1. WMoB4 [P63mc, No. 186]: GGA-PBEsol volume per atom 9.1 Å³ per atom
2. MnHg2S3 [I-4m2], +1.5% biaxial strain in the (100) plane: GGA-PBE max. atomic spin moment m_s 4.306 μ_B
3. marcasite FeS2, (001) in-plane biaxial strain of -1%: HSE calculated direct band gap 2.743 eV
4. CsCl-type NiAl: GGA-PBE single-crystal elastic constant C44 117.7 GPa, Hill-averaged Poisson ratio 0.308, polycrystalline longitudinal elastic wave velocity v_l 6.522 km/s, transverse sound velocity v_t of the polycrystalline aggregate 3.436 km/s, Debye characteristic temperature from elastic data 498.0 K [lab value: C44 = 116.8 GPa (single crystal), Poisson's ratio = 0.31 (single crystal, aggregate average of measured single-crystal constants)]
5. Sn3GeO8 [Immm], +1% biaxial strain in the (100) plane: vdW-DF-C09 calculated energy gap 0.64 eV
6. NaLiSb2Se4 [Pmm2, No. 25], uniaxial strain ε = +1% along [001]: r²SCAN (remark: doubtful) electron effective mass 0.06 m₀
7. Hf2TeSeS2, sheet, +1.5% biaxial strain in its plane: HSE06@PBE electron affinity χ 4.48 eV
8. NiAuIn [P3m1, No. 156]: GGA-PBEsol mass per unit volume 12.60 g/cm3, mean NN distance 2.578 Å, unit-cell parameter a 4.398 Å, lattice constant c 11.66 Å, average Au-site bond length (14 nearest neighbors) 3.062 Å